PBE+D3(BJ) run on SnSiC₂ in P6₃mc, -2.4% biaxial (0001) strain at constant perpendicular cell length finished: calculated Eg = 0.89 eV
LDA run on tantalum(III) nitride (TaN) in P6₃mc finished: D(E) averaged from about 0.2 eV below to about 0.2 eV above EF = 0.215 states/eV per atom
PBE run on zinc monoxide (ZnO), uniaxially strained by -2% along [112̄0] finished: lattice parameter a = 3.293 angstrom, cell length c = 5.333 angstrom, ρ_calc = 5.479 g/cc, ⟨dNN⟩ = 1.999 angstrom, d_min(Zn–first shell) = 1.999 angstrom, d_max from Zn to its first coordination shell = 2.007 angstrom [expt.: unstrained ZnO (P63mc): a = 3.25, c = 5.206 Å; unstrained ZnO (zincite, P63mc): density = 5.606 g/cm³]
HSE06@PBE run on SnHfPb₂O₆ in Pmm2, (010)-plane biaxial strain: -2% finished: calculated Eg (direct) = 3.956 eV
r2SCAN run on ZrGeSi₂O₈ in C2/m, under 6 GPa pressure finished: average volume per atom = 9.2 Å^3/atom
PBEsol run on Co₉Fe in P6̄m2, uniaxially strained by +1.5% along [11̄00] finished: D(E) averaged from about 0.2 eV below to about 0.2 eV above EF = 0.935 states/eV per atom, spin polarisation of the electronic states near the Fermi level = -62.59 %, largest atomic spin magnetic moment = 2.456 μ_B
PBE run on Cu₂NF in P4̄m2, uniaxially strained by +2.4% along [110] finished: D(E) averaged from about 0.2 eV below to about 0.2 eV above EF = 0.339 states/eV per atom, Fermi velocity averaged over the Fermi surface = 3.405 10⁵ m/s, E(ε) − E(0) = 0.610 meV atom⁻¹, σ_uniaxial (tensile > 0) = 0.739 GPa
PBEsol run on BiCrO3 in R32, -2% uniaxial strain along [0001] finished: average volume per atom = 12.5 Å^3/atom [expt.: unstrained BiCrO3 (C2/c): volume = 11.79 Å³/atom (130 K, diffraction)]